1. tetragonal Al3GaN4 (space group I-42m): r²SCAN computed direct gap Eg^dir 3.99 eV [experimental value: Al0.75Ga0.25N (alloy, wurtzite, P63mc): band gap 5.25 eV (film, 300 K, deep-UV photoluminescence)]
2. wurtzite zinc sulphide: r²SCAN computed direct gap Eg^dir 2.78 eV [experimental value: band gap 3.91 eV (2H, 2 K, gap at Gamma)]